Simulation summary

## Fe2CoNi3 (P-3m1, no. 164)
GGA-PBEsol results
average DOS within approximately ±0.2 eV of the Fermi level: 0.998 states/eV per atom
spin polarization near EF: -56.54 %
polycrystalline shear modulus in the Voigt-Reuss-Hill approximation: 97.81 GPa
E_VRH: 254.5 GPa
C11: 366.1 GPa
C12: 154.4 GPa

## ordered In0.8Ga0.2N (I-4, no. 82)
r²SCAN results
cell parameter a: 7.732 angstrom
cell parameter along the c axis: 14.71 angstrom

## CaAg2TeSe4 (Imma, no. 74), Te_Ca (q = 0), 32-site supercell, all Δμ = 0 relative to the elemental phases
SevenNet-l3i5 (machine-learned potential) results
formation energy E_f: 3.48 eV

## La2RuN3 (Immm, no. 71), S_N (next to 2 Ru), 1/15 substitution
r²SCAN results
average DOS within approximately ±0.4 eV of the Fermi level: 0.608 states/eV per atom

## CsKSiH6 (F-43m, no. 216), V_Cs (q = 0), 72-atom supercell
MS1 results
remark: doubtful
total spin moment per cell: 0.242 Bohr magnetons
maximum site-projected spin moment: 0.005 Bohr magnetons

## Ga3AlSiO8 (Cm, no. 8), N_O (site 6 of 8), 1/16 substitution
HSE results
computed width of the largest electronic gap close to EF: 2.612 eV
computed energy gap between occupied and unoccupied states: 2.612 eV
total spin moment per cell: 1 Bohr magnetons
maximum site-projected spin moment: 0.640 Bohr magnetons

## BaTiAs2O8 (P-3)
HSE06+BSE results
median energy of optical transitions: 7.873 eV

## Ca6PdSb2 (P-62m, no. 189)
r²SCAN results
cell parameter a: 8.326 angstrom
cell parameter along the c axis: 4.531 angstrom

## Sr2ZnTeO6 (C2/m), Ag substituting for Zn, 1 in 4
r2SCAN+rVV10 results
computed width of the largest electronic gap close to EF: 1.091 eV
computed energy gap between occupied and unoccupied states: 0.520 eV
expt.: undoped Sr2ZnTeO6 (C2/m): band gap = 4.14 eV (powder, 298 K, diffuse reflectance)

## Ga3NPSb (P3m1), (11-20) surface, 3.7 Å film
GGA-PBEsol results
IP: 5.39 eV

## SrHN (110) (I4mm, no. 107), thickness t = 7.9 Å
rev-vdW-DF2 results
electron affinity χ: 1.91 eV

## ScTaCr4 (F-43m, no. 216), Mo_Ta, doped with 12.5% molybdenum
r2SCAN+rVV10 results
average DOS within approximately ±0.4 eV of the Fermi level: 0.567 states/eV per atom

## ordered SnS1.5Te0.5, P_S (site 2 of 3) in a sheet, 1/18 substitution
r²SCAN results
substitutional energy: 1.78 eV

## Ca3IrAl3Si2, thin (10-10)-oriented layer, roughly 12 angstroms thick, using the ordered phase's crystallographic axes, outermost calcium atoms replaced by magnesium
GGA-PBEsol results
average nearest-neighbour interatomic distance: 2.678 angstrom
vertical height h between the lowest and highest atoms: 10.32 angstrom
substituent–host nearest-neighbor distance in the film: 2.639 angstrom

## HfAg, (001) film, about 13 Å thick
GGA-PBEsol results
average DOS within approximately ±0.2 eV of the Fermi level: 0.920 states/eV per atom

## Mg2Rh3Si (Cmmm, no. 65), V_Mg (q = 0) (next to 6 Mg and 8 Rh), 36-atom supercell
HSE results
average DOS within approximately ±0.4 eV of the Fermi level: 0.235 states/eV per atom